Simulation summary

| Formula | Space group | Case | Method | Remark | Result | measured |
|---|---|---|---|---|---|---|
| rhombohedral MgCaO2 | R-3m | - | PBE0@PBE | - | computed band gap Eg 6.9 eV | - |
| hexagonal Ag3Cu3Sn2 | P-6m2 | - | r²SCAN | - | elastic stiffness coefficient c33 157.5 GPa; elastic stiffness coefficient c44 41.65 GPa; Hill-averaged Poisson ratio 0.355; longitudinal sound speed in the polycrystalline material 3.938 km s⁻¹; shear sound speed (polycrystalline) 1.867 km s⁻¹; elastic Debye temperature θD 245.3 K | - |
| tetragonal silica (SiO2) | I41/amd | - | revPBE | doubtful: it includes the strain energy of another functional's geometry | ΔE relative to the rutile structure 49.31 meV per atom | - |
| tetragonal IrPd | P4/mmm | - | PET-OMAD-S (machine-learned potential) | - | V/N 14 Å3/atom | - |
| tetragonal Ga2AlN3 | I-4m2 | +1% (001) biaxial strain | PBE | - | computed minimum direct band gap 2.417 eV | Ga2AlN3 (alloy, P63mc): band gap = 4.09 eV (film, photoluminescence peak) |
| graphite (carbon) | P63/mmc | - | HSEsol | - | computed band gap Eg 0.0 eV | band gap = 0.0 eV (graphite, 0 K) |
| tetragonal BaO2 | I4/mmm | -2.4% biaxial strain in the (001) plane | r²SCAN | - | E(ε) − E(0) 13.42 meV per atom; average of the two in-plane principal stresses (tension taken as positive) -5.416 GPa | - |
| rhombohedral K4BeAs2 | R-3m | at the lattice parameters of K4BeP2 | HSE06@PBE | - | computed band gap Eg 1.8 eV | - |